tetragonal Mn₂Sr₂OTe₂F₂ [I4/mmm], uniaxially strained by -1% along [110]
functional: r²SCAN+rVV10
largest atomic spin magnetic moment: 4.117 Bohr magnetons
energy relative to the unstrained structure: 0.622 meV atom⁻¹
stress along the uniaxial loading direction (positive for tension): -1.013 GPa

rhombohedral RhRbF₆ [R3̄m]
functional: SCAN+rVV10
largest atomic spin magnetic moment: 1.229 Bohr magnetons

rhombohedral PtCoF₆ [R3̄], pressurized to 3 GPa
functional: r²SCAN+rVV10
largest atomic spin magnetic moment: 2.679 Bohr magnetons

rhombohedral MnMgC₂O₆ [R3̄]
functional: SOGGA11
largest atomic spin magnetic moment: 4.604 Bohr magnetons

VGe2 [P6222], on the lattice of TiGe2
functional: DFT (LDA)
remark: doubtful
largest atomic spin magnetic moment: 0.000 Bohr magnetons

tetragonal MnRb₂I₄ [I4/mmm]
functional: rMS-RPBEl
largest atomic spin magnetic moment: 4.439 Bohr magnetons

Sr4ZnCuO6 [C2/m]
functional: hybrid DFT (HSE06)
largest atomic spin magnetic moment: 0.620 Bohr magnetons

Zn5NiO6 [C2/m], +1.5% shear strain between [100] and [010]
functional: DFT-PBEsol
largest atomic spin magnetic moment: 1.530 Bohr magnetons
energy relative to the unstrained structure: 0.472 meV atom⁻¹
shear stress component: 1.056 GPa

ZnCoP2O7 [P1]
functional: DFT-PBEsol
largest atomic spin magnetic moment: 2.499 Bohr magnetons

monoclinic MnSbO₂I [P2₁/m], same cell size and shape as CdSbO₂I
functional: AM05+U
largest atomic spin magnetic moment: 4.616 Bohr magnetons

rhombohedral BiOsBa₂O₆ [R3̄], uniaxially strained by +1.5% along [11̄00]
functional: DFT (LDA)
remark: not the ground state
largest atomic spin magnetic moment: 1.782 Bohr magnetons

rhombohedral FeLa₂LiO₆ [R3̄]
functional: optPBE-vdW
remark: not the ground state
largest atomic spin magnetic moment: 2.315 Bohr magnetons

monoclinic NiCuBa₂O₄ [C2/m], -3% equibiaxial strain in (001)
functional: DFT-PBEsol
largest atomic spin magnetic moment: 0.479 Bohr magnetons
energy relative to the unstrained structure: 18.48 meV atom⁻¹
mean in-plane stress σ_∥ (positive = tensile): -6.713 GPa

HfVI6 [C2/m]
functional: DFT (LDA)
largest atomic spin magnetic moment: 2.685 Bohr magnetons

cubic InRuSr₂O₆ [Fm3̄m]
functional: DFT (r2SCAN)
remark: not the ground state
largest atomic spin magnetic moment: 1.777 Bohr magnetons

cubic HoBa₂SbO₆ [Fm3̄m]
functional: OFR2
remark: not the ground state
largest atomic spin magnetic moment: 3.805 Bohr magnetons

triclinic SnCuF₆ [P1̄], uniaxially strained by -1.5% along [010]
functional: hybrid DFT (HSE06)
largest atomic spin magnetic moment: 0.868 Bohr magnetons
energy relative to the unstrained structure: 0.244 meV atom⁻¹
stress along the uniaxial loading direction (positive for tension): -0.291 GPa

trigonal nickel(II) perrhenate (NiRe₂O₈) [P3̄m1], +2% equibiaxial strain in (0001)
functional: DFT-PBEsol
largest atomic spin magnetic moment: 1.623 Bohr magnetons

monoclinic VHfS₄ [P2/m]
functional: HSE06+D3(BJ)
largest atomic spin magnetic moment: 1.064 Bohr magnetons

rhombohedral SbRuF₆ [R3̄]
functional: hybrid DFT (HSE06)
remark: doubtful: it relaxed to a cell whose proportions differ from the given one's by over 8%
largest atomic spin magnetic moment: 0.752 Bohr magnetons

FeTaO4 [I-4m2]
functional: hybrid DFT (HSE06)
largest atomic spin magnetic moment: 4.130 Bohr magnetons
measured: FeTaO4 (P42/mnm): ordered moment = 2.96 μB (for Fe, 77 K)

monoclinic CuC₄N₂H₄Cl₂ [C2/m], pressurized to 6 GPa
functional: PBEsol+SOC
largest atomic spin magnetic moment: 0.506 Bohr magnetons
largest magnitude of the atomic orbital moment μ_L: 0.018 Bohr magnetons

trigonal CuAcTeO₆ [P312]
functional: r²SCAN+rVV10
largest atomic spin magnetic moment: 1.035 Bohr magnetons

triclinic SnMnF₆ [P1̄]
functional: DFT (r2SCAN)
remark: not the ground state
largest atomic spin magnetic moment: 4.432 Bohr magnetons

tetragonal InMn₂AgTe₄ [I4̄2m]
functional: DFT (r2SCAN)
largest atomic spin magnetic moment: 4.454 Bohr magnetons

In2MnZnF6 [Fm-3m], +1% biaxial strain in the (110) plane
functional: OFR2
largest atomic spin magnetic moment: 4.567 Bohr magnetons

CuC2N2S2 [P-1]
functional: Hartree-Fock
largest atomic spin magnetic moment: 0.914 Bohr magnetons
measured: ordered moment = 0.3 μB (triclinic chain structure, for Cu, 1.4 K, powder neutron diffraction)

monoclinic CuAcF₆ [C2/m]
functional: DFT-PBEsol
largest atomic spin magnetic moment: 1.097 Bohr magnetons

trigonal Mn₂Cd₂SeTe₃ [P3m1]
functional: hybrid DFT (HSE06)
remark: not the ground state
largest atomic spin magnetic moment: 4.554 Bohr magnetons

rhombohedral Fe₂CuIO₆ [R3]
functional: r²SCAN+rVV10
largest atomic spin magnetic moment: 3.850 Bohr magnetons

CuV2O6 [P-1], -0.5% uniaxial strain along [001]
functional: SCAN+rVV10
largest atomic spin magnetic moment: 0.682 Bohr magnetons
measured: unstrained CuV2O6 (triclinic, P-1): ordered moment = 0.7 μB (for Cu, 0 K, powder neutron diffraction with NMR extrapolation)

tetragonal CuPd₃Mn₄ [P4/mmm]
functional: hybrid DFT (HSE06)
remark: not the ground state
largest atomic spin magnetic moment: 4.464 Bohr magnetons